Calculated properties

With PBE, we obtain for the molybdenum phosphide MoP (No. 187) an average volume per atom of 14.5 Å³/atom. Experimentally, it has a volume of 14.35 Å³/atom (diffraction).
With LDA, we obtain for Ge₂Ga₂Te₅ (No. 164) an average volume per atom of 25.1 Å³/atom.
With PBE, we obtain for the titanium molybdenum nitride TiMoN₂ (No. 187) an average volume per atom of 9.9 Å³/atom.
Calculations on the hafnium titanium sulfide HfTiS₄ (No. 119) ((100)-plane biaxial strain: +0.5%) with PET-OMat-S (machine-learned potential) yield an average volume per atom of 22.5 Å³/atom.